DFT results

r2SCAN+D3(BJ) predicts that SiSe2 (P-3m1) (+1.5% biaxial strain in the (0001) plane) has a mean atomic volume of 22.0 Å^3/atom. In experiments on unstrained SiSe2 (Ibam), the volume is 28.25 Å³/atom (diffraction). SevenNet-0 (machine-learned potential) predicts that La2Pt5Si2 (P4/mmm) has a mean atomic volume of 18.7 Å^3/atom.